{"formula": "MoW2O9", "sg": "Cmmm, No. 65", "xc": "DFT (r2SCAN)", "atomic volume [A^3/atom]": 15}
{"formula": "ordered Sc0.25Ga0.75N", "sg": "Pm-3m, No. 221", "case": "+1% biaxial strain in the (110) plane", "xc": "SevenNet-l3i5 (machine-learned potential)", "E_strained − E_unstrained [meV atom⁻¹]": 2.629, "direction-averaged in-plane stress σ_ip (positive for tension) [GPa]": 4.022}
{"formula": "Ga2Pt4CuRe", "sg": "R-3m, No. 166", "xc": "DFT (PBEsol)", "remark": "doubtful", "magnetic moment per atom [μ_B/atom]": 0.1}
{"formula": "LaYCr2O6", "sg": "R3", "case": "at 5 GPa", "xc": "DFT (PBE)", "atomic volume [A^3/atom]": 11}
{"formula": "ordered W0.5Mo0.5", "sg": "Cmme, No. 67", "case": "+1% biaxial strain in the (100) plane", "xc": "DFT (PBEsol)", "near-Fermi-level density of states (DOS, window half-width ≈ 0.2 eV) [states/eV per atom]": 0.545, "⟨v_F⟩ [10⁵ m/s]": 7.313, "direction-averaged in-plane stress σ_ip (positive for tension) [GPa]": 5.184}
{"formula": "Sn3Au3Si", "sg": "Cm, No. 8", "xc": "PET-OMat-S (machine-learned potential)", "Voigt–Reuss–Hill shear modulus [GPa]": 12.75, "Young's modulus (Voigt–Reuss–Hill average) [GPa]": 35.86, "Poisson's ratio ν_H in the Hill approximation": 0.406, "longitudinal sound velocity v_l (polycrystalline) [km s⁻¹]": 2.861, "aggregate shear-wave velocity V_S [km s⁻¹]": 1.137, "Debye characteristic temperature from elastic data [K]": 134.0}
{"formula": "ZnPbO2", "sg": "P4/nmm, No. 129", "case": "+3% biaxial strain in the (001) plane, other dimensions held", "xc": "DFT (LDA)", "calculated energy gap [eV]": 0.3}
{"formula": "Zr3Si3N8", "sg": "R-3m, No. 166", "xc": "PET-MAD-S 1.6+D3(BJ) (machine-learned potential)", "wavenumber of the lowest-lying optical phonon at the Brillouin zone centre (negative if imaginary) [cm⁻¹]": 146.2}
{"formula": "ordered Cd0.6Hg0.4S0.6Se0.4", "sg": "R3m, No. 160", "case": "-1.5% biaxial strain in the (0001) plane", "xc": "DFT (PBE)", "lattice constant a [Å]": 4.221, "c-axis length [Å]": 53.15, "density [g/cm^3]": 6.030, "mean NN distance [Å]": 2.587, "minimum first-shell distance around S [Å]": 2.557, "distance from S to its farthest first-shell neighbor [Å]": 2.592}
{"formula": "TaLuO4", "sg": "Cmmm, No. 65", "xc": "DFT (PBEsol)", "Voigt–Reuss–Hill shear modulus [GPa]": 87.74, "Young's modulus (Voigt–Reuss–Hill average) [GPa]": 228.9, "Poisson's ratio ν_H in the Hill approximation": 0.305, "longitudinal sound velocity v_l (polycrystalline) [km s⁻¹]": 5.854, "aggregate shear-wave velocity V_S [km s⁻¹]": 3.103}
{"formula": "Ge2BiSb3Te8", "sg": "C222, No. 21", "xc": "MACE-MPA-0 (machine-learned potential)", "wavenumber of the lowest-lying optical phonon at the Brillouin zone centre (negative if imaginary) [cm⁻¹]": -87.29}
{"formula": "Mn2Rh2SbIn3", "sg": "Pm, No. 6", "xc": "DFT (PBE)", "density [g/cm^3]": 8.851, "mean NN distance [Å]": 2.734, "lattice constant a [Å]": 5.545, "length of lattice vector b [Å]": 4.460, "c-axis length [Å]": 11.87, "lattice parameter β (conventional cell) [deg]": 91.99}
{"formula": "MoHfS4", "case": "two-dimensional crystal, +2.25% biaxial strain in its plane", "xc": "DFT (r2SCAN)", "valence band maximum below the vacuum level [eV]": 6.4}
{"formula": "alpha-Si3N4", "sg": "P31c", "case": "+1.5% biaxial strain in the (0001) plane", "xc": "GFN1-xTB (tight binding)", "calculated energy gap [eV]": 4.5, "lab value": "unstrained Si3N4 (P31c): optical gap = 5.6 eV (powder, diffuse reflectance edge)"}
{"formula": "Al2Ga2N3Sb", "sg": "P3m1, No. 156", "xc": "SCAN", "near-Fermi-level density of states (DOS, window half-width ≈ 0.2 eV) [states/eV per atom]": 0.155}
{"formula": "Cr21Mo2B6", "sg": "Fm-3m, No. 225", "xc": "DFT (PBE)", "lattice constant a [Å]": 10.77}
{"formula": "MoZrN2", "sg": "P-3m1, No. 164", "case": "+2% uniaxial strain along [0001]", "xc": "PET-OMat-S (machine-learned potential)", "atomic volume [A^3/atom]": 11}
{"formula": "W4SiGe5", "sg": "Imm2", "xc": "DFT (r2SCAN)", "calculated energy gap [eV]": 0.0}
{"formula": "Al2CuCo", "sg": "R3m, No. 160", "xc": "PET-OMat-S (machine-learned potential)", "remark": "without LO-TO splitting", "highest-frequency Γ mode without LO–TO splitting [cm⁻¹]": 359}
{"formula": "L10 CoPt", "sg": "P4/mmm", "case": "spins alternating (100) planes", "xc": "DFT (PBE)", "remark": "doubtful: it includes the strain energy of another functional's geometry", "E − E(FM start) [meV per Co atom]": 109.2}
{"formula": "Ge5Si9", "sg": "Cm, No. 8", "case": "+2.4% shear strain between [001] and [010]", "xc": "DFT (PBE)", "m_h* (harmonic average over directions) [m0]": 0.171, "E_strained − E_unstrained [meV atom⁻¹]": 2.461, "shearing stress (τ) [GPa]": 1.551}
{"formula": "ordered GaTe0.25Se0.5S0.25", "sg": "P3m1, No. 156", "case": "on the lattice of Al4TeSe2S", "xc": "PBE+D3(BJ)", "calculated minimum direct band gap [eV]": 0.320}
{"formula": "Pb5OS4", "sg": "I4/mmm, No. 139", "xc": "MACE-MPA-0 (machine-learned potential)", "atomic volume [A^3/atom]": 26}
{"formula": "ordered Ge0.5Si2.5N4", "sg": "Pm, No. 6", "case": "+3% uniaxial strain along [010]", "xc": "GFN1-xTB (tight binding)", "remark": "without LO-TO splitting", "highest-frequency Γ mode without LO–TO splitting [cm⁻¹]": 848}
{"formula": "Ni6CoFe", "sg": "P4/mmm, No. 123", "xc": "DFT (PBEsol)", "magnetic moment per atom [μ_B/atom]": 1.1}
{"formula": "AlTa3C2 MAX phase", "case": "+1.5% uniaxial strain along [0001]", "xc": "DFT (LDA)", "lattice constant a [Å]": 3.054, "c-axis length [Å]": 19.30, "density [g/cm^3]": 12.65, "mean NN distance [Å]": 2.288, "minimum first-shell distance around Ta [Å]": 2.168, "distance from Ta to its farthest first-shell neighbor [Å]": 2.200, "lab value": "unstrained AlTa3C2 (P63/mmc): a = 3.1, c = 19.2 Å (293 K, diffraction), density = 12.2 g/cm³ (theoretical density from lattice parameters)"}
{"formula": "HgO", "sg": "P3221", "case": "+1.5% biaxial strain in the (0001) plane", "xc": "MACE-MPA-0+D3(BJ) (machine-learned potential)", "wavenumber of the lowest-lying optical phonon at the Brillouin zone centre (negative if imaginary) [cm⁻¹]": 43.57}
{"formula": "SiCO4", "sg": "P2_1, No. 4", "xc": "DFT (r2SCAN)", "⟨d⟩ from the C site to its 4 NNs [Å]": 1.381}
{"formula": "SnVSe4", "sg": "P-3m1, No. 164", "case": "+1.5% uniaxial strain along [11-20], other dimensions held", "xc": "PBE+D3(BJ)", "near-Fermi-level density of states (DOS, window half-width ≈ 0.2 eV) [states/eV per atom]": 0.455, "spin polarisation in the vicinity of the Fermi level [%]": 70.43, "highest spin moment of any atom [Bohr magnetons]": 1.276, "E_strained − E_unstrained [meV atom⁻¹]": 1.473, "uniaxial stress σ (positive in tension) [GPa]": 1.329}
{"formula": "CrMo7N8", "sg": "Cm, No. 8", "case": "-1% biaxial strain in the (001) plane", "xc": "DFT (PBE)", "near-Fermi-level density of states (DOS, window half-width ≈ 0.4 eV) [states/eV per atom]": 0.450, "E_strained − E_unstrained [meV atom⁻¹]": 3.354, "direction-averaged in-plane stress σ_ip (positive for tension) [GPa]": -5.510}
{"formula": "GaBaCuF6", "sg": "P312, No. 149", "xc": "PET-MAD-S 1.6 (machine-learned potential)", "Voigt–Reuss–Hill shear modulus [GPa]": 9.34, "Young's modulus (Voigt–Reuss–Hill average) [GPa]": 26.64, "elastic constant C11 [GPa]": 82.51, "elastic constant C12 [GPa]": 65.98, "elastic constant C13 [GPa]": 46.52, "elastic constant C33 [GPa]": 69.11}
{"formula": "ordered WSe0.75Te1.25", "sg": "P3m1, No. 156", "xc": "DFT (PBE)", "calculated minimum direct band gap [eV]": 0.881}